First-principles data

HSE06 gives trigonal Cu₂UF₆ (P321) an average volume per atom of 13 Å3/atom.

vdW-DF3-opt1 gives cubic ZrGe (F-43m) (remark: doubtful: it includes the strain energy of another functional's geometry) an enthalpy of formation of 0.2 eV/atom.

G0W0+BSE gives monoclinic C₄H₉PO₄Se (Pc) a lowest direct exciton binding energy of 2.440 eV and an index of refraction n at a wavelength of 589 nm accounting for electron-hole attraction of 1.668.

PBEsol predicts that ZnHgV2O7 (C2/m) (C2 order with 67% unlike pairs) has an enthalpy of formation of -1.9 eV/atom.

LDA (VWN) predicts that orthorhombic ZrPdGe (Pnma) has a computed Eg of 0.0 eV.

r2SCAN gives rhombohedral KTcCl₆ (R-3m) a lattice parameter a of 9.260 Å, a lattice parameter c of 8.388 Å, a mass density of 2.797 g cm⁻³, an average nearest-neighbour interatomic distance of 2.445 Å, a minimum first-shell distance around Cl of 2.305 Å and a longest Cl–neighbour distance in the first coordination sphere of 2.305 Å.

PET-MAD-S 1.6 (machine-learned potential) predicts that trigonal Mg₃Pd₄Al₂ (P-3m1) (remark: without LO-TO splitting) has a top zone-centre optical mode of 325 cm^-1.

r2SCAN+rVV10 predicts that hexagonal CSe₂ (P6₃/mmc) (under an applied pressure of 4 GPa) has an average DOS within approximately ±0.4 eV of the Fermi level of 0.526 states/eV per atom and an enthalpy with the P42/mnm phase taken as zero of 726.7 meV per atom.

r2SCAN gives WGe2 (P6222) an average DOS within approximately ±0.2 eV of the Fermi level of 0.244 states/eV per atom, a G_Hill of 109.0 GPa, an E_VRH of 274.2 GPa, an elastic constant C11 of 317.5 GPa, an elastic constant C12 of 83.28 GPa and an elastic constant C13 of 134.5 GPa.

r2SCAN+D3(BJ)-ATM gives laitakarite (Bi₄Se₃) (+2.4% strain applied along the [11-20] axis) an average volume per atom of 31 Å3/atom. In experiments on unstrained Bi4Se3 (R-3m), the volume is 30.08 Å³/atom (diffraction).

MS2 gives B2 PdCu (Pm-3m) an average volume per atom of 13 Å3/atom. In the lab, PdCu (Pm-3m) shows a volume of 13.34 Å³/atom (diffraction).

evGW0@r2SCAN gives tetragonal Ag₂BiGaS₄ (I-42m) a computed smallest valence-to-conduction band gap at the same k-point of 1.871 eV.

HSE06 predicts that NaTaF6 (P42/mcm) has an elastic constant C44 of -2.66 GPa.

MACE-MPA-0 (machine-learned potential) gives tetragonal Ta₂Co₃Al₃ (P4mm) an average volume per atom of 14 Å3/atom.

MACE-MPA-0 (machine-learned potential) predicts that Ti2Pd4Ni2B (I4/mmm) has an enthalpy of formation of -0.4 eV/atom.

PET-OMat-S (machine-learned potential) predicts that tetragonal K₂TeBrCl₅ (I4mm) (-1.2% strain applied along the [100] axis) has an average volume per atom of 33 Å3/atom.

GW (G0W0@PBEsol) gives tetragonal NbIr (P4/mmm) (-1% strain applied along the [001] axis) a computed Eg of 0.0 eV. Measurements on unstrained NbIr (phase not stated) find a band gap of 0 eV (a metal, no gap).

PBEsol gives Mg5Y (P4/mmm) an average volume per atom of 24 Å3/atom.

PBEsol gives orthorhombic SrAu₂GeO₄ (I222) a mass density of 8.021 g cm⁻³, a lattice constant b of 6.626 Å and a lattice parameter c of 6.809 Å.

SevenNet-l3i5 (machine-learned potential) gives hexagonal Sc₂Se (P6₃mc) an average volume per atom of 22 Å3/atom.

N12-SX predicts that a 2D sheet of AlB₃N₂P₂ has a computed Eg of 2.7 eV.

HSE06+D3(BJ) predicts that monoclinic C₂₂H₁₄N₂ (P2₁/c) has an average volume per atom of 9 Å3/atom. Experiment gives it a volume of 9.59 Å³/atom (293 K, diffraction).

BEEF-vdW predicts that hexagonal LaGe (P6₃/mmc) (initial structure: wurtzite) (remark: doubtful: it includes the strain energy of another functional's geometry) has an energy difference ΔE with respect to the Cmcm phase of 556.4 meV per atom.

PBEsol predicts that Cu2SnBi (P3m1) has an average volume per atom of 20 Å3/atom.

PBEsol+DMFT gives Nb₂AlC MAX phase (P6₃/mmc) a computed Eg of 0.0 eV. Experiment gives Nb2AlC (P63/mmc) a band gap of 0 eV (MAX phase, a metal, no gap).

r2SCAN predicts that tetragonal Ru₃Mo₃Ni₂ (P4mm) (at the lattice parameters of W₃Mo₃Ni₂) has an average nearest-neighbour interatomic distance of 2.621 Å and a mean distance d_avg of the 12 nearest atoms from the Ru site of 2.703 Å.

MACE-MPA-0 (machine-learned potential) predicts that monoclinic SnSTe (Pm) (ordering with Pm symmetry, 63% of pairs unlike) (remark: doubtful: it includes the strain energy of another functional's geometry) has an enthalpy of formation of -0.2 eV/atom.

rev-vdW-DF2 predicts that tetragonal CaAg₆Ge₂ (P4/mmm) ((001) biaxial strain, ε = +2%) has a computed Eg of 0.0 eV.

rev-vdW-DF2 predicts that monoclinic NiPS₃ (C2/m) (+1% strain applied along the [100] axis) has a hole effective mass (harmonic mean over directions) of 0.757 mₑ, a largest atomic spin magnetic moment of 1.042 μB, an elastic strain energy of 0.682 meV per atom and an applied uniaxial stress (σ > 0 for tension) of 1.310 GPa. In experiments on unstrained NiPS3 (monoclinic layered honeycomb, C2/m), the ordered moment is 1.05 μB (for Ni, quoted from earlier experiment).

HSE06+D3(BJ) predicts that monoclinic C₈H₅NiS₅ (P2₁) (under an applied pressure of 1.5 GPa) has a magnetic moment of 0.1 μB/atom.

PET-OMat-S (machine-learned potential) predicts that Cd3HgS3Se (Amm2) has an average volume per atom of 27 Å3/atom.

SevenNet-0 (machine-learned potential) predicts that rhombohedral PbZnTe₂ (R-3m) has an enthalpy of formation of -0.3 eV/atom.